1. B2Mn4O25S6(10-10) slab (space group P-3), terminated by 2 O, with O beneath, from the bulk band edges: HSE06 E_vac − E_CBM 2.96 eV
2. Co2F2O3Te(010) slab (space group Pnma), F-terminated, with Co beneath, from the bulk band edges: HSE06 E_vac − E_CBM 2.77 eV
3. Ga6La4O15(100) slab (space group Ima2), terminated by a half-occupied layer of O, with La2Ga2O5 beneath, from the bulk band edges: HSE06 E_vac − E_CBM 2.53 eV
4. BiHO6Se2(010) slab (space group Cmc21), O-terminated, with H beneath, from the bulk band edges: r2SCAN+rVV10 E_vac − E_CBM 2.96 eV
5. lammerite (As2Cu3O8) (space group P21/c), (100) surface, Cu-terminated, with a half-occupied layer of O and O beneath, from the bulk band edges: HSE06 E_vac − E_CBM 3.69 eV
6. ordered Ga0.25Al1.75O3(01-12) slab (space group R-3), terminated by a half-occupied layer of O, with 4 O and 4 Al beneath, from the bulk band edges: HSE06 E_vac − E_CBM 2.13 eV
7. CoCu2S4Si(101) slab (space group I-42m), terminated by a half-occupied layer of Co, with S beneath, from the bulk band edges: HSE06 E_vac − E_CBM 4.54 eV
8. AlLa3MnS7(10-10) slab (space group P63), S-terminated, with S and La beneath, from the bulk band edges: HSE06 E_vac − E_CBM 3.27 eV
9. Ca4Bi2O (space group I4/mmm), (107) surface, ending in half a plane of CaBi2 over Ca, from the bulk band edges: HSE06 E_vac − E_CBM 2.27 eV
10. rocksalt SeSr(210) slab, SeSr-terminated, with SeSr beneath, from the bulk band edges: HSE06 E_vac − E_CBM 2.03 eV; vs observed: SeSr (Fm-3m): electron affinity 1.77 eV (temperature dependence of conductivity and thermionic emission)
11. AlGaTe4Zn(110) slab (space group I-4), terminated by a half-occupied layer of GaTe2, with Te beneath, from the bulk band edges: r2SCAN+rVV10 E_vac − E_CBM 4.33 eV
12. Au2BaSiTe4(011) slab (space group I222), terminated by a half-occupied layer of Ba, with Te beneath, from the bulk band edges: HSE06 E_vac − E_CBM 3.11 eV
13. BeO (space group P42/mnm), (001) surface, ending in BeO over BeO, from the bulk band edges: HSE06 E_vac − E_CBM -0.84 eV; vs observed: BeO (P63mc): electron affinity 1.5 eV
14. Fe2O5Te(001) slab (space group P21/c), O-terminated, with O and Fe beneath, from the bulk band edges: HSE06 E_vac − E_CBM 4.44 eV
15. AgO8W2Y(010) slab (space group C2/m), Y-terminated, with 2 O and W beneath, from the bulk band edges: HSE06 E_vac − E_CBM 1.52 eV
16. CsDySe3Zn(010) slab (space group Cmcm), Cs-terminated, with 2 Se beneath, from the bulk band edges: HSE06 (remark: 4f levels left out) E_vac − E_CBM 0.36 eV
17. Cd2SSe2Zn(310) slab (space group Cmc21), CdSe-terminated, with CdZnSeS beneath, from the bulk band edges: r2SCAN+rVV10 E_vac − E_CBM 4.63 eV
18. C16H14CaN2O4 (space group C2/c), (110) surface, ending in half a plane of H over H, from the bulk band edges: HSE06 E_vac − E_CBM 2.26 eV
19. Cs4F10Zn3(001) slab (space group Cmce), terminated by a half-occupied layer of F, with Zn beneath, from the bulk band edges: r2SCAN E_vac − E_CBM 1.75 eV
20. AsNa3(10-10) slab (space group P63/mmc), terminated by a half-occupied layer of Na, with Na2As beneath, from the bulk band edges: HSE06 E_vac − E_CBM 2.20 eV
21. Sr3Y(BO3)3 (space group R-3), (31-42) surface, ending in O over O, O and BO, from the bulk band edges: HSE06 E_vac − E_CBM 0.10 eV
22. C12H24Br2FeN24O6(1-10) slab (space group P-1), terminated by O (out of NO2), with H (out of 3 H), H, H (out of 3 H), Br (out of BrO), O (out of BrO), 2 H (out of 3 H), 2 H (out of 3 H), H, NO (out of NO2) and C2N beneath, from the bulk band edges: r2SCAN+rVV10 E_vac − E_CBM 4.45 eV
23. Cu2S3SeSiZn(001) slab (space group Cm), terminated by a half-occupied layer of Cu, with 2 S beneath, from the bulk band edges: r2SCAN E_vac − E_CBM 3.43 eV
24. CaIn2P2(10-11) slab (space group P63/mmc), terminated by a half-occupied layer of CaIn2, with In beneath, from the bulk band edges: r2SCAN E_vac − E_CBM 2.11 eV
25. Mg3Nb6O11 (space group P-3m1), (0001) surface, ending in half a plane of Mg over Mg and 3 O, from the bulk band edges: HSE06 E_vac − E_CBM 2.03 eV
26. AuGaO2(01-15) slab (space group R-3m), terminated by a half-occupied layer of Au, with O beneath, from the bulk band edges: HSE06 E_vac − E_CBM 4.22 eV
27. Ba3Ho4O9 (space group R32), (0001) surface, ending in Ho over 3 O, from the bulk band edges: HSE06 (remark: 4f levels left out) E_vac − E_CBM -2.02 eV
28. beta-FeSe(001) slab (space group P4/nmm), Se-terminated, with 2 Fe beneath, from the bulk band edges: r2SCAN+rVV10 E_vac − E_CBM 4.33 eV
29. ordered Ba0.5Sr0.5CuO2(100) slab (space group Amm2), BaCuO2-terminated, with SrCuO2 beneath, from the bulk band edges: r2SCAN E_vac − E_CBM 2.43 eV
30. CuC4N2H4Cl2(100) slab (space group C2/m), terminated by 2 H, with Cl beneath, from the bulk band edges: r2SCAN+rVV10 E_vac − E_CBM 4.72 eV
31. perovskite HfS3Sr(010) slab (space group Pnma), SrS-terminated, with S beneath, from the bulk band edges: HSE06 E_vac − E_CBM 2.47 eV
32. BaDyCuTe3 (space group Cmcm), (011) surface, ending in Cu over Te, from the bulk band edges: r2SCAN+rVV10 (remark: 4f levels left out) E_vac − E_CBM 4.29 eV